{"formula": "PrAsTe", "sg": "Pnma, no. 62", "case": "(102)-oriented surface", "xc": "r2SCAN", "remark": "may be polar", "surface energy [J/m²]": 0.71}
{"formula": "In2S3 (diindium trisulfide)", "sg": "R-3c, no. 167", "xc": "HSE06", "theoretical least direct gap [eV]": 1.62, "measured": "In2S3 (β, I41/amd): smallest direct gap = 2.0 eV (300 K, optical)"}
{"formula": "Rh3B", "sg": "Cmcm, no. 63", "xc": "r2SCAN", "volume [Å³ per atom]": 12.0}
{"formula": "MoPd", "sg": "Pmma, no. 51", "case": "(011)-oriented surface", "xc": "r2SCAN", "work function [eV]": 4.58}
{"formula": "Bi4O3(BO3)2", "sg": "P2_1/c, no. 14", "xc": "HSE06", "theoretical least direct gap [eV]": 4.00, "measured": "band gap = 3.02 eV"}
{"formula": "Zr2PSe2", "sg": "P6_3mc, no. 186", "xc": "vdW-DF-cx", "energy of formation [eV per atom]": -1.41}
{"formula": "Sr2Cu3O5", "sg": "Cmmm, no. 65", "case": "element: Cu", "xc": "PBEsol+U+V (U and V by linear response)", "largest moment of an atom by PBEsol+U+V [μB]": 0.63}
{"formula": "Sc6Zr2O", "sg": "C2/m, no. 12", "case": "compare: mixture", "xc": "PBEsol", "volume in PBEsol [Å³ per atom]": 20.37, "formation energy in PBEsol [eV per atom]": -0.654, "largest moment on an atom in PBEsol [μB]": 0.00}
{"formula": "LiSiF5", "sg": "C2/c", "case": "(10-1) surface", "xc": "r²SCAN+rVV10", "surface energy [J/m²]": 0.47}
{"formula": "Ti6N5", "sg": "C2/m, no. 12", "xc": "r²SCAN+rVV10", "elongation of the equilibrium shape": 1.03, "flatness of the equilibrium shape": 1, "share of the equilibrium shape on its main form of face [%]": 67, "mean surface energy of the equilibrium shape [J/m²]": 1.936, "formation energy of a 5 nm particle [eV per atom]": -1.742, "sphericity of the equilibrium shape": 0.81}
{"formula": "K3In4Bi4", "sg": "Immm, no. 71", "xc": "r²SCAN+rVV10", "volume [Å³ per atom]": 34.3}
{"formula": "TlIn5S6", "sg": "P21/m", "xc": "the study of doping limits (r²SCAN, against HSE06's band edges)", "n-type doping limit below the conduction-band bottom [eV]": 0.07, "p-type doping limit above the valence-band top [eV]": 0.46}
{"formula": "TiFe6Ge6", "sg": "P6/mmm, no. 191", "xc": "r2SCAN", "density [g/cm³]": 7.70, "energy above competing phases [meV/atom]": 7, "cohesive energy [eV/atom]": 4.45, "states at Fermi level [per eV per atom]": 0.16}
{"formula": "NiAs-type niobium(II) sulfide", "xc": "r²SCAN+rVV10", "bulk modulus [GPa]": 192}
{"formula": "Ni3(PO4)2", "sg": "Cmce", "xc": "r²SCAN+U", "bulk modulus [GPa]": 168}
{"formula": "TiP2", "sg": "Pnma", "xc": "r2SCAN", "energy of formation [eV per atom]": -0.88}
{"formula": "CrB-type nickel monoboride", "case": "(010)-oriented surface, spin polarization neglected", "xc": "r2SCAN", "work function [eV]": 5.07}
{"formula": "LiAs (lithium monoarsenide)", "sg": "P2_1/c, no. 14", "xc": "r²SCAN+rVV10", "density [g/cm³]": 3.82, "energy above competing phases [meV/atom]": -15, "cohesive energy [eV/atom]": 2.91, "measured": "density = 3.77 g/cm³ (monoclinic, X-ray)"}
{"formula": "wadsleyite (dimagnesium silicate)", "sg": "Imma, no. 74", "case": "compare: structure", "xc": "RPBE", "volume in RPBE [Å³ per atom]": 10.23, "formation energy in RPBE [eV per atom]": -2.576, "measured": "volume = 9.61 Å³/atom (diffraction), formation enthalpy = -2147 kJ/mol (powder, 298 K, drop-solution calorimetry)"}
{"formula": "Zn2VO4", "sg": "P4122", "case": "(110) surface", "xc": "r2SCAN", "ionization potential [eV]": 4.64}
{"formula": "Ra2V3O9", "sg": "Cc, no. 9", "xc": "r²SCAN+U", "theoretical least direct gap [eV]": 1.66, "theoretical band gap with spin-orbit coupling [eV]": 1.65}
{"formula": "Ca2MnF6", "sg": "I4/mmm, no. 139", "xc": "r²SCAN+U+rVV10", "energy of formation [eV per atom]": -3.81}
{"formula": "La2SnTe", "sg": "I4_1/amd, no. 141", "case": "(100)-oriented surface", "xc": "r2SCAN", "remark": "on (100), next to La and Sn", "barrier to splitting gaseous H2 in r2SCAN [eV]": 0.269, "barrier to splitting adsorbed H2 in r2SCAN [eV]": 0.42, "transition-state energy for splitting H2 in r2SCAN [eV]": 0.27, "energy of H2's fragments side by side in r2SCAN [eV]": 0.11}
{"formula": "Ca3As4", "sg": "Fdd2, no. 43", "xc": "r²SCAN+rVV10", "shear modulus [GPa]": 30, "Young's modulus [GPa]": 75}